First-principles data

crystal, space group, case, experiment, theory, remark, result
monoclinic ZrTiGe2Si2, "C2, monoclinic", under biaxial strain of +2% in the (001) plane, -, DFT (PBEsol), -, D(E) averaged from about 0.2 eV below to about 0.2 eV above EF 0.351 states/eV per atom; strain energy per atom 10.30 meV atom⁻¹; ⟨σ∥⟩ (tension positive) 5.077 GPa
tetragonal SiGe, "I-4m2, tetragonal", -, -, optB86b-vdW, -, D(E) averaged from about 0.2 eV below to about 0.2 eV above EF 0.372 states/eV per atom; Fermi velocity averaged over the Fermi surface 12.89 10⁵ m/s
hexagonal Ni2Ge (dinickel germanide), "P6_3/mmc, hexagonal", -, -, WC, -, D(E) averaged from about 0.2 eV below to about 0.2 eV above EF 0.613 states/eV per atom
MnPd, Pm-3m, -, "MnPd (P4/mmm): ordered moment 4.4 μB (for Mn, neutron diffraction)", revTPSS, not the ground state, D(E) averaged from about 0.2 eV below to about 0.2 eV above EF 0.513 states/eV per atom; Fermi velocity averaged over the Fermi surface 6.515 10⁵ m/s; largest atomic spin magnetic moment 3.932 Bohr magnetons
Pb2FeTaO6, P4/mmm, -, "Pb2FeTaO6 (alloy, R3m): ordered moment 3.08 μB (for Fe, 10 K, neutron powder diffraction)", LAK, -, D(E) averaged from about 0.2 eV below to about 0.2 eV above EF 0.047 states/eV per atom; DOS spin polarization near EF -32.87 %; largest atomic spin magnetic moment 4.178 Bohr magnetons
monoclinic HfZrNiP, "Pm, monoclinic", -, -, TPSS, -, D(E) averaged from about 0.2 eV below to about 0.2 eV above EF 0.678 states/eV per atom
AgY2Ge2, P4/mbm, +2% biaxial strain in the (100) plane, -, DFT (PBEsol), "doubtful: the average over energy may be far from the value at the Fermi level itself, and can even change the other way", D(E) averaged from about 0.2 eV below to about 0.2 eV above EF 0.508 states/eV per atom
hexagonal ZrN (zirconium mononitride), "P6_3/mmc, hexagonal", under uniaxial strain of -1% in the [0001] direction, -, LDA+SOC, -, D(E) averaged from about 0.2 eV below to about 0.2 eV above EF 0.355 states/eV per atom; Fermi velocity averaged over the Fermi surface 4.628 10⁵ m/s